Q: What does vdW-DF3-opt2 give for HfPt2S6 in No. 148?
A: The volume is 20.0 Å³ per atom.

Task: estimate the SCAN+rVV10 result for In2S3 in No. 60.
Answer: volume 21.3 Å³ per atom
In experiments on In2S3 (R-3c), the volume is 21.83 Å³/atom (diffraction).

Task: estimate the HSE06 result for Mg2Pb3S5 in No. 166 (-1% uniaxial strain along [1-100]).
Answer: volume 22.8 Å³ per atom

Q: What does r2SCAN+SOC give for B19 TiPt in Pmma (-2% biaxial strain in the (001) plane)?
A: The volume is 15.0 Å³ per atom.
Experimentally, unstrained TiPt (Pm-3m) has a volume of 16.26 Å³/atom (diffraction).

Task: estimate the HSE06 result for BaLu2O4 in Fd-3m.
Answer: volume 16.9 Å³ per atom

Q: What does LDA give for SnPb3SeTe3 in R3m?
A: The volume is 30.4 Å³ per atom.

Task: estimate the r²SCAN result for 1T-NiTe2 in P-3m1.
Answer: volume 23.3 Å³ per atom
In experiments on NiTe2 (P-3m1), the volume is 22.94 Å³/atom (diffraction).

Q: What does r²SCAN give for Si3C in Pmn21 (-1% biaxial strain in the (100) plane)?
A: The volume is 14.5 Å³ per atom.

Task: estimate the mBEEF result for NbVMo2 in P4/mmm.
Answer: volume 15.3 Å³ per atom

Q: What does HISS give for Sr2AuIn3 in No. 8?
A: The volume is 28.2 Å³ per atom.

Task: estimate the r2SCAN+D3(BJ)-ATM result for ZrTiGe2O8 in No. 21.
Answer: volume 11.6 Å³ per atom

Q: What does PBEsol give for Ca3Al2Te6 in No. 146?
A: The volume is 36.6 Å³ per atom.

Task: estimate the PBEsol result for Pb4S2SeTe in No. 99 (+4.5% uniaxial strain along [100]).
Answer: volume 28.9 Å³ per atom

Q: What does r²SCAN give for cubic AlSb (-3% uniaxial strain along [111])?
A: The volume is 29.0 Å³ per atom.
In experiments on unstrained AlSb (F-43m), the volume is 28.86 Å³/atom (diffraction).

Q: What does PET-OMat-S (machine-learned potential) give for GeO in No. 198?
A: The volume is 15.1 Å³ per atom.

Q: What does PET-OMat-S+D3(BJ) (machine-learned potential) give for In3GaAlAs5 in No. 8?
A: The volume is 26.1 Å³ per atom.

Task: estimate the optB88-vdW result for TaWMoRh in P4mm.
Answer: volume 16.1 Å³ per atom

Task: estimate the PET-OMat-S (machine-learned potential) result for Zn5Hg2S6Se in No. 44.
Answer: volume 22.4 Å³ per atom

Task: estimate the GAM result for In5Sb3Te3 in No. 25.
Answer: volume 40.3 Å³ per atom

Task: estimate the r²SCAN result for SrZrSO6 in No. 149.
Answer: volume 13.1 Å³ per atom

Task: estimate the PBEsol result for TaNb2VC4 in No. 156.
Answer: volume 12.0 Å³ per atom

Task: estimate the HSE06 result for anatase-type ZrO2 (at 12 GPa).
Answer: volume 13.5 Å³ per atom
In the lab, ZrO2 (P21/c) at ambient pressure shows a volume of 11.72 Å³/atom (diffraction).

Task: estimate the r2SCAN+rVV10 result for Sr2Ni2Ru2Si3Ge in No. 5.
Answer: volume 17.5 Å³ per atom

Task: estimate the r²SCAN result for CrSb2 in I4/mcm.
Answer: volume 22.0 Å³ per atom
In the lab, CrSb2 (Pnnm) shows a volume of 22.59 Å³/atom (diffraction).